Calculated properties

| Formula | Symmetry | Functional | Remark | ω_max(Γ) [cm-1] | experiment |
|---|---|---|---|---|---|
| CaHfO3 | R-3 | r²SCAN | without LO-TO splitting | 666 | - |
| tetragonal Nb₂Ir₂InSb | I4̄2d | r²SCAN | without LO-TO splitting | 244 | - |
| orthorhombic BaCuScS₃ | Cmcm | r²SCAN | without LO-TO splitting | 316 | - |
| orthorhombic TiGeSe₄ | Cmc2₁ | r2SCAN+rVV10 | without LO-TO splitting | 333 | - |
| MgBeS2 | Cm | r²SCAN | without LO-TO splitting | 550 | - |
| AgPtAuF6 | P-31c | r²SCAN | has imaginary modes; without LO-TO splitting | 560 | - |
| SnO | Pbcm | r2SCAN+rVV10 | has imaginary modes; without LO-TO splitting | 486 | - |
| AgSbP2S6 | P-1 | r2SCAN+rVV10 | without LO-TO splitting | 619 | - |
| triclinic Pb₂AuI₇ | P1̄ | r2SCAN+rVV10 | without LO-TO splitting | 185 | - |
| CsPdTe | C2/m | r2SCAN+rVV10 | without LO-TO splitting | 233 | - |
| rock-salt MnTe | Fm-3m | r2SCAN+rVV10 | without LO-TO splitting | 122 | MnTe (F-43m): highest zone-centre phonon = 190 cm⁻¹ (film, 17 K, Raman scattering) |
| monoclinic calcium pentahydridoaluminate (CaAlH₅) | P2₁/c | r²SCAN | without LO-TO splitting | 1804 | - |
| trigonal CsCu₃S₂ | P3̄m1 | r2SCAN+rVV10 | without LO-TO splitting | 435 | - |
| monoclinic KVHSe₂O₇ | P2₁/m | r2SCAN+U | has imaginary modes; without LO-TO splitting | 1486 | - |
| monoclinic NiSiSe₃ | C2/m | r2SCAN+rVV10 | without LO-TO splitting | 476 | - |
| rhombohedral ZnInF₆ | R3̄ | r²SCAN | without LO-TO splitting | 547 | - |
| rhombohedral CrVF₆ | R3̄ | r2SCAN+U | without LO-TO splitting | 620 | - |
| tetragonal ordered Sr₀.₅Ca₁.₅MnO₄ | P4mm | r2SCAN+U | without LO-TO splitting | 662 | - |
| tetragonal CsGa₃ | I4̄m2 | r²SCAN | without LO-TO splitting | 247 | - |
| orthorhombic K₃MoO(SH)S₃ | Pmn2₁ | r2SCAN+rVV10 | without LO-TO splitting | 2629 | - |
| monoclinic ordered In₀.₅Al₀.₅F₂ | C2/c | r²SCAN | has imaginary modes; without LO-TO splitting | 633 | - |
| triclinic InSe₃ | P1 | r2SCAN+rVV10 | without LO-TO splitting | 262 | - |
| triclinic FeNbF₆ | P1̄ | r2SCAN+U | without LO-TO splitting | 627 | - |
| VO(PO4) | P4/n | r2SCAN+rVV10 | without LO-TO splitting | 1128 | - |